DFT results

[r²SCAN] tetragonal IrTh3Te2 [P4/mmm]: cell volume per atom = 27 Å3/atom
[r²SCAN] orthorhombic MoTaB2 [Amm2]: cell volume per atom = 11 Å3/atom
[HSEsol] chalcopyrite CdSiAs2 [I-42d]: cell volume per atom = 23 Å3/atom
[r²SCAN] CaGeN [P-3m1]: cell volume per atom = 18 Å3/atom
[r²SCAN] hexagonal Pb3Hf2Sc3 [P6_3/mcm]: cell volume per atom = 24 Å3/atom
[r²SCAN+rVV10] rhombohedral Sn3SrTe4 [R-3m]: cell volume per atom = 33 Å3/atom
[r²SCAN] hexagonal GaLiGe [P6_3mc]: cell volume per atom = 17 Å3/atom [lab value: volume = 17.07 Å³/atom (diffraction)]
[r²SCAN] tetragonal Pt2Fe [I4_1/amd]: cell volume per atom = 14 Å3/atom
[r²SCAN] ε-Ag2V4O11 [C2/m]: cell volume per atom = 12 Å3/atom [lab value: volume = 12.13 Å³/atom (diffraction)]
[r²SCAN+rVV10] monoclinic Mg2Na3SbO6 [C2/m]: cell volume per atom = 11 Å3/atom
[r²SCAN+rVV10] rhombohedral GaBi3Se6 [R3m]: cell volume per atom = 27 Å3/atom
[HSE06] monoclinic ZnCu2GeSe2S2 [C2]: cell volume per atom = 20 Å3/atom
[r²SCAN] Ti6TaRh5 [Immm]: cell volume per atom = 15 Å3/atom
[r²SCAN+rVV10] BaSn3O4 [P-62c]: cell volume per atom = 19 Å3/atom
[r²SCAN] rutile SnO2: cell volume per atom = 12 Å3/atom [lab value: volume = 11.91 Å³/atom (diffraction)]
[HSE06] t-NbLaO4: cell volume per atom = 14 Å3/atom [lab value: NbLaO4 (C2/c): volume = 13.95 Å³/atom (diffraction)]